Calculated properties

compound; symmetry; case; theory; remark; result; observed
Cl1 O1 Tl1; Pmmn, #59; -; HSE06+D3; -; "computed smallest valence-to-conduction band separation at the same k-point 2.35 eV; mass per unit volume 6.99 g/cm^3"; -
Na3TaS4 (sodium tantalum sulfide); P-43m, #215; -; r2SCAN+rVV10; -; volume per atom 40.0 Å³/atom; -
F1 Li3 O1; Cmcm, #63; -; DFT-r2SCAN; -; volume per atom 8.2 Å³/atom; -
NaSH; P21/m; gap: G0W0, wavelength: 589, thickness: 500; an independent-particle absorption spectrum (r2SCAN, shifted to G0W0's gap); -; "computed energy of the absorption threshold above the fundamental gap 0.03 eV; refractive index n (λ = 589 nm) 1.74; refractive-index anisotropy at 589 nm 0.022"; -
Pt3Al2 intermetallic; C2/m, #12; -; DFT-PBE; -; heat of formation -0.90 eV atom⁻¹; -
CsZnAs; P63/mmc; start: r²SCAN; GW (G₀W₀@r2SCAN); -; computed energy band gap 1.38 eV; -
LuRu intermetallic; Pm-3m, #221; -; DFT-PBE; -; total magnetic moment per atom 0.00 μ_B/atom; -
Cd2Al2Te5; C2; -; DFT-r2SCAN; -; "mass per unit volume 5.04 g/cm^3; energy relative to competing phases 13 meV/atom; atomisation energy per atom 2.86 eV atom⁻¹"; -
Rb4Na15LiO10 (rubidium sodium lithium oxide); C2, #5; -; DFT-HSE06; -; computed energy band gap 3.35 eV; -
KMnS2; C2/c; -; DFT-r2SCAN; -; volume per atom 26.9 Å³/atom; -
La6Ge3I5; C2/m; -; r2SCAN+rVV10; -; volume per atom 36.2 Å³/atom; volume 35.78 Å³/atom (diffraction)
TlY2CoO5 (thallium yttrium cobalt oxide); Immm, #71; -; DFT-r2SCAN; -; heat of formation -2.54 eV atom⁻¹; -
SrBe3O4 (strontium beryllium oxide); P-62c, #190; -; DFT-PBEsol; -; total magnetic moment per atom 0.00 μ_B/atom; -
Br1 Mo1 S1; F-43m, #216; -; DFT-r2SCAN; -; total magnetic moment per atom 0.00 μ_B/atom; -
Ho3NiGe2 (holmium nickel germanide); Pnma, #62; -; DFT-r2SCAN; -; volume per atom 21.7 Å³/atom; -
Re4Ir5Zn intermetallic; P-6m2, #187; -; DFT-PBE; -; "shear modulus μ 166 GPa; E-modulus 424 GPa"; -
NdVO4 (neodymium vanadium oxide); I41/amd, #141; element: Li; r2SCANh; 4f levels left out; "average binding energy Eb of Li in the voids of the host lattice 1.52 eV atom⁻¹; average open-circuit voltage (OCV) for Li insertion 1.52 V; ΔV/V0 on Li insertion 4.2 %; lithium uptake in atoms per formula unit 1; computed Eg (Li-filled) 2.21 eV; maximum lattice strain upon complete lithium intercalation 1.7 %"; -
Ag3F8 (silver fluoride); P-1, #2; -; DFT-r2SCAN; -; total magnetic moment per atom 0.00 μ_B/atom; -
LuRh4Zn3 intermetallic; Cmmm, #65; -; DFT-r2SCAN; -; volume per atom 14.5 Å³/atom; -
CaCoSi (calcium cobalt silicide); Pnma, #62; -; DFT-r2SCAN; -; "mass per unit volume 4.29 g/cm^3; atomisation energy per atom 4.15 eV atom⁻¹"; -
Rb2CuSb (rubidium copper antimonide); Cmcm, #63; -; DFT-PBE; -; "mass per unit volume 3.95 g/cm^3; energy relative to competing phases 4 meV/atom; atomisation energy per atom 2.23 eV atom⁻¹"; -
TlCaF5; P4/mmm; -; optB86b-vdW; -; volume per atom 12.3 Å³/atom; -
TaOsIr2 intermetallic; P4/mmm, #123; -; DFT-PBE; -; heat of formation -0.52 eV atom⁻¹; -
Cl8 N2 O4 S5; P1, #1; -; r2SCAN+D4; -; computed smallest valence-to-conduction band separation at the same k-point 2.48 eV; -